{"compound": "hexagonal MgZrTe2", "space_group": "P63/mmc", "method": "r2SCAN+rVV10", "volume [Å³ per atom]": 25}
{"compound": "spinel CdAl2O4", "method": "r2SCAN", "magnetic moment [μB per atom]": 0.0}
{"compound": "tetragonal Nb2Co2InSb", "space_group": "P-4m2", "method": "r2SCAN+rVV10", "formation energy [eV per atom]": -0.3}
{"compound": "Li2VO3", "space_group": "C2/m", "system": "(10-1) surface", "method": "r2SCAN", "ionization energy [eV]": 4.2}
{"compound": "orthorhombic Sc4ZrP5", "space_group": "Immm", "method": "r2SCAN", "shear modulus [GPa]": 77, "Young's modulus [GPa]": 187}
{"compound": "tetragonal Ir4Ga3Al", "space_group": "P4/mmm", "method": "r2SCAN", "formation energy [eV per atom]": -0.6}
{"compound": "Fe2AlB2 MAB phase", "method": "r2SCAN", "shear modulus [GPa]": 157, "Young's modulus [GPa]": 383, "measured": "shear modulus = 107.7 GPa (298 K, mechanical resonance), Young's modulus = 264.5 GPa (298 K, mechanical resonance)"}
{"compound": "monoclinic NiHf2S4", "space_group": "C2/m", "method": "Boltzmann transport at a constant relaxation time (r2SCAN's bands fitted to HSE06's, with spin-orbit coupling)", "complexity factor with 10²⁰ holes per cm³ at 300 K": 3.7}
{"compound": "monoclinic TlSb3S5", "space_group": "P21/c", "method": "r2SCAN+rVV10", "shear modulus [GPa]": 13, "Young's modulus [GPa]": 33}
{"compound": "orthorhombic La2Si7C5N4F2", "space_group": "Cmc21", "method": "r2SCAN", "formation energy [eV per atom]": -1.3}
{"compound": "Sr3NdO4", "space_group": "Pm-3m", "method": "r2SCAN+rVV10", "formation energy [eV per atom]": -3.0}
{"compound": "trigonal CaMg2P2", "space_group": "P-3m1", "method": "r2SCAN+rVV10", "magnetic moment [μB per atom]": 0.0}
{"compound": "Na6Fe3(PO4)4", "space_group": "P-1", "method": "HSE06, on the structure from r2SCAN+U", "electronic permittivity": 2.69}
{"compound": "orthorhombic Na3P", "space_group": "Pmmn", "system": "temperature: 600, bands: hse06, doping: 21", "method": "Boltzmann transport with scattering in proportion to the density of states (r2SCAN's bands fitted to HSE06's, with spin-orbit coupling)", "Seebeck coefficient with 10²¹ holes per cm³ at 600 K, with scattering in proportion to the density of states [μV/K]": 131}
{"compound": "trigonal RuOsP8", "space_group": "P-31c", "method": "r2SCAN", "density [g/cm³]": 5.98, "energy above competing phases [meV/atom]": 210, "cohesive energy [eV/atom]": 4.43}
{"compound": "hexagonal Ge5Si3", "space_group": "P63mc", "method": "HSE06", "magnetic moment [μB per atom]": 0.0}
{"compound": "PdPtP4", "space_group": "P21/c", "method": "r2SCAN", "volume [Å³ per atom]": 16}
{"compound": "K3LiCuSiAs3", "space_group": "P21/m", "method": "r2SCAN+rVV10", "density [g/cm³]": 3.23, "energy above competing phases [meV/atom]": 27, "cohesive energy [eV/atom]": 3.03}
{"compound": "TlScSe2", "space_group": "R-3m", "system": "temperature: 300, bands: hse06, carriers: electrons, doping: 19", "method": "perturbation theory (r2SCAN)", "electronic permittivity, as AMSET was given it": 8.9}
{"compound": "orthorhombic LuNbO3", "space_group": "Ima2", "system": "no spin", "method": "r2SCAN+rVV10", "density [g/cm³]": 8.64, "cohesive energy [eV/atom]": 7.29}
{"compound": "LaTiSbO6", "space_group": "P6322", "method": "r2SCAN+U, Reuss's bound at 300 K", "Reuss bulk modulus at 300 K by r2SCAN+U [GPa]": 138.8}
{"compound": "orthorhombic K2NiTe2", "space_group": "Immm", "method": "r2SCAN+rVV10 with independent particles and HSE06's gap, where absorption reaches 1 per μm", "remark": "by direct transitions alone, 1.44 eV above the indirect gap", "photon energy at which absorption reaches 1 per μm [eV]": 2.72}
{"compound": "trigonal Cs8Rb3O4", "space_group": "P-3m1", "method": "r2SCAN+rVV10", "magnetic moment [μB per atom]": 0.0}
{"compound": "tetragonal HfTiNi2Ge2", "space_group": "P-4m2", "system": "(001)-oriented surface, no spin", "method": "r2SCAN", "remark": "may be polar", "surface energy [J/m²]": 2.2}